* B2NP [R3m], +2% biaxial strain in the (0001) plane: DFT-LDA volume per atom 9 Å3/atom
* CuGaO2 [I4mm], at 8 GPa: r2SCAN+D3(BJ) theoretical energy gap 0.0 eV [observed: CuGaO2 (delafossite) at ambient pressure: optical gap 3.6 eV (direct absorption edge)]
* Li2PbNAs [P4/mmm], +0.5% biaxial strain in the (001) plane: DFT (PBE) lattice parameter a 4.187 angstrom, lattice parameter c 4.722 angstrom, density ρ 6.220 g/cm3, ⟨dNN⟩ 2.320 angstrom, shortest center-to-vertex distance in the Pb coordination polyhedron 2.361 angstrom, longest Pb–neighbour distance in the first coordination sphere 2.361 angstrom
* CoPd3Cu2Sn6 [P-3m1], -3% uniaxial strain along [0001], other dimensions held: DFT (PBEsol) strain energy 10.31 meV atom⁻¹, uniaxial normal stress (compression negative) -6.469 GPa
* ordered Hf0.25Zr0.75O2 [Pmm2, orthorhombic], (010) biaxial strain, ε = +3%: PET-OMat-S (machine-learned potential) volume per atom 12 Å3/atom
* AlTaO4 [Cmmm]: MACE-MPA-0 (machine-learned potential) volume per atom 11 Å3/atom [observed: AlTaO4 (C2/m): volume 11.73 Å³/atom (diffraction)]
* Nd2V2O7 [Fd-3m, cubic], (001) biaxial strain, ε = -1.5%: DFT (PBEsol) (remark: doubtful) near-EF spin polarization 98.45 %
* cubic BaTiO3 [Pm-3m], -1% biaxial strain in the (111) plane: PET-MAD-S 1.6 (machine-learned potential) strain energy 3.087 meV atom⁻¹, average in-plane stress (tensile positive) -3.932 GPa
* SrPbTi2O6 [Pmm2, orthorhombic]: DFT (PBEsol) longest Pb–neighbour distance in the first coordination sphere 2.567 angstrom
* AuNi2 [Immm]: EAM (force field) volume per atom 13 Å3/atom
* GaNbTe4 [P2/m, monoclinic]: PBE+D3(BJ) volume per atom 27 Å3/atom
* CuSn2 [I4/mmm, tetragonal], constrained to the AgSn2 lattice: DFT (PBE) electronic DOS in a window of about ±0.2 eV centered on the Fermi energy 0.406 states/eV per atom, average electron speed at the Fermi level 8.522 10⁵ m/s